SnAgNi2 (F-43m, #216) was studied in LAK (remark: doubtful: it includes the strain energy of another functional's geometry), where its energy of formation equals 0.30 eV/atom.
When BiTe (P-3m1) is measured, the formation enthalpy is -34 kJ/mol, or -0.1762 eV/atom (298 K, EMF of concentration cells). Within MS1, BiTe (F-43m) is found to have an energy of formation of 0.24 eV/atom.
Within MACE-MPA-0 (machine-learned potential), Cu2Ag2Pt3 (C2/m, #12) is found to have an energy of formation of -0.03 eV/atom.
Within optPBE-vdW, Mg5La (P4/mmm) is found to have an energy of formation of -0.04 eV/atom.
Ba3SrO4 (Amm2) was studied in HSE06, where its energy of formation equals -2.57 eV/atom.
Zr2PdNi3Al2 (P3m1) was studied in RPA@r2SCAN, where its energy of formation equals -0.65 eV/atom.
SnLi2GeTe4 (Cm, #8) was studied in SCAN+rVV10 (remark: doubtful: it includes the strain energy of another functional's geometry), where its energy of formation equals -0.45 eV/atom.
Within r2SCAN, SnCu4SiS6 (Cm, #8) is found to have an energy of formation of -0.50 eV/atom.
AlFe7 (I4/mmm, #139) was studied in LDA, where its energy of formation equals -0.11 eV/atom.
Within r2SCAN+rVV10, Sn2ZrS6 (P-31m, #162) (P-31m-ordered, unlike-pair fraction 33%) (remark: doubtful: it includes the strain energy of another functional's geometry) is found to have an energy of formation of -0.99 eV/atom.
Within r2SCAN+D3(BJ), Sb4Se3 (R-3m) is found to have an energy of formation of -0.19 eV/atom.
Within r2SCAN, Sn2Pb3SSe4 (R3m, #160) is found to have an energy of formation of -0.56 eV/atom.
Tl2Hf5N3 (R-3m, #166) was studied in vdW-DF2, where its energy of formation equals -0.90 eV/atom.
Within SCAN, Zr3MgC (Pm-3m, #221) is found to have an energy of formation of -0.43 eV/atom.
Within AM05, Au2InBS4 (I-4) (remark: doubtful: it includes the strain energy of another functional's geometry) is found to have an energy of formation of -0.15 eV/atom.
SnCdCu2S3Se (Cc, #9) was studied in HSE06 (remark: doubtful: it includes the strain energy of another functional's geometry), where its energy of formation equals -0.40 eV/atom.